Calculations on rhombohedral antimony(III) oxychloride (SbOCl) (space group R$\bar{3}$) with optB88-vdW yield a volume per atom of 24.4 Å^3/atom. In experiments on SbOCl (P21/c), the volume is 22.66 Å³/atom (diffraction).

Calculations on monoclinic Sr$_3$LaCu$_2$Al$_2$O$_{10}$ (space group P2$_1$) with r²SCAN yield a volume per atom of 13.1 Å^3/atom.

Calculations on trigonal CaZn$_2$Al$_2$Ge$_2$ (space group P$\bar{3}$m1) with r²SCAN yield a volume per atom of 20.4 Å^3/atom.

With r²SCAN, we obtain for rhombohedral Co$_4$RuBe$_{20}$Al$_4$Si (space group R3m) a volume per atom of 8.8 Å^3/atom.

Calculations on LaGd2AcCu2TiO10 (space group P21) with r2SCAN+U yield a volume per atom of 12.7 Å^3/atom.

Calculations on YbRu2Ir2Sb12 (space group C2/m) with r²SCAN yield a volume per atom of 24.0 Å^3/atom.

Calculations on Bi2SnTe4 (space group R-3m) with HSE06+D3 yield a volume per atom of 32.3 Å^3/atom.

Calculations on tetragonal Sr$_2$HfO$_4$ (space group P4$_2$/ncm) with r²SCAN yield a volume per atom of 15.2 Å^3/atom.

With HSE06, we obtain for monoclinic PbTi$_3$O$_7$ (space group Cm) a volume per atom of 11.6 Å^3/atom.

Calculations on monoclinic LaSn$_3$P$_3$ (space group C2/m) with HSE06 yield a volume per atom of 26.9 Å^3/atom.

Calculations on rhombohedral Pd$_4$Be$_3$Si (space group R3) with r²SCAN yield a volume per atom of 12.1 Å^3/atom.

With HSE06, we obtain for rutile-type ZrO2 (space group P42/mnm) a volume per atom of 12.8 Å^3/atom. Experiment gives ZrO2 (P21/c) a volume of 11.70 Å³/atom (diffraction).

With r²SCAN, we obtain for HfAl4C4 (space group P63mc) a volume per atom of 11.7 Å^3/atom.

With r2SCAN+rVV10, we obtain for rhombohedral Zn$_2$Ge$_3$Te$_5$ (space group R3m) a volume per atom of 27.7 Å^3/atom.

With r²SCAN, we obtain for monoclinic Sr$_2$LaAlGe$_2$O$_9$ (space group C2/c) a volume per atom of 15.7 Å^3/atom.

Calculations on tetragonal Zr$_4$CoNi (space group I422) with r²SCAN yield a volume per atom of 18.2 Å^3/atom.